Computed values

formula & space group & system & method & atomic volume [A^3/atom] & experimental value \\
\hline
LaAuIn & P-62m & - & MACE-MPA-0 (machine-learned potential) & 26.0 & volume = 24.79 Å³/atom (diffraction) \\
Cs2HgSe & Fm-3m & - & MACE-MPA-0 (machine-learned potential) & 41.1 & - \\
ordered Zr$_{0.25}$Ti$_{0.75}$O$_2$ & Pm & - & rigid-ion Morse (force field) & 17.9 & - \\
CuFe$_2$Se$_4$ & Fd-3m & - & LDA & 16.6 & - \\
InGa$_5$N$_6$ & Cm & biaxially strained by -1% in the (001) plane & GFN1-xTB (tight binding) & 13.4 & - \\
SnGeSb4Te8 & Cm & - & PBE+D3(BJ) & 31.0 & - \\
In2GaAlP4 & Pmm2 & - & PET-MAD-S 1.6+D3(BJ) (machine-learned potential) & 22.6 & - \\
GeHfO$_4$ & F-43m & - & GGA-PBE & 26.0 & GeHfO4 (I41/a): volume = 10.34 Å³/atom (diffraction) \\
CdZnTiSe4 & I-4 & -1.5% biaxial strain in the (001) plane & GGA-PBEsol & 24.9 & - \\
NiAs-type MoN & - & biaxially strained by +1.5% in the (0001) plane & r²SCAN & 10.2 & unstrained MoN (P63mc): volume = 10.01 Å³/atom (diffraction) \\
ordered Mg$_{0.25}$Cd$_{0.75}$Se & Amm2 & under uniaxial strain of -3% in the [100] direction & MACE-MPA-0+D3(BJ) (machine-learned potential) & 27.9 & - \\
delta-TiH$_2$ & Fm-3m & - & GGA-PBEsol & 7.0 & volume = 7.42 Å³/atom (diffraction) \\
ordered Hf$_{0.5}$Zr$_{0.5}$SSe & P3m1 & biaxially strained by +2.4% in the (0001) plane & LDA+SOC & 23.0 & - \\
ScCdInO$_4$ & R3m & biaxially strained by -2% in the (11-20) plane & GGA-PBE & 14.1 & - \\
ordered Ga$_{0.8}$Al$_{0.2}$P$_{0.4}$As$_{0.6}$ & R3m & - & LDA & 21.2 & - \\
ReMo$_3$S$_4$Te$_4$ & No. 6 & +2.4% biaxial strain in the (001) plane & r²SCAN+D3(BJ) & 21.9 & - \\
NaCa2Ta3O10 & P4/mmm & - & r²SCAN & 14.1 & - \\
Au$_2$S$_3$ & Fdd2 & - & MACE-MPA-0 (machine-learned potential) & 22.3 & - \\
ThGeO4 & I41/amd & -3% uniaxial strain along [100] & r²SCAN+rVV10 & 14.0 & unstrained ThGeO4 (I41/amd): volume = 14.24 Å³/atom (diffraction) \\
HfNbNO3 & P21 & - & MACE-MPA-0 (machine-learned potential) & 11.6 & - \\
GaAlBi2 & P3m1 & - & PET-OMat-S (machine-learned potential) & 33.8 & - \\
SnHfO4 & I41/a & - & GGA-PBEsol & 11.2 & - \\
CaNbO$_2$S & P4/mmm & - & GGA-PBE & 16.2 & - \\
ordered Mg$_{0.5}$Hg$_{0.5}$Se & P3m1 & - & SevenNet-l3i5 (machine-learned potential) & 29.0 & - \\